Computed values

compound  symmetry  system  theory  result  measured
La2 Ni1 O6 Sn1  P4/mmm  under 6 GPa  PBEsol  volume 12 Å³ per atom  -
tetragonal cesium superoxide  I4/mmm  under 1 GPa  PBEsol  volume 21 Å³ per atom  CsO2 (I4/mmm) at ambient pressure: volume 24.55 Å³/atom (diffraction)
Au1 Ni2 Sn1  Cmcm  +2.4% equibiaxial strain in (001)  PBEsol  lattice constant a 6.212 Å; lattice constant b 8.991 Å; lattice constant c 4.178 Å; density 12.33 g/cm³; mean distance to the nearest neighbour 2.585 Å; shortest distance from Ni to its first shell of neighbours 2.565 Å  -
As1 Ca1 I1 Sr1  Pmm2  -  r2SCAN  mean electron effective mass 0.31 electron masses  -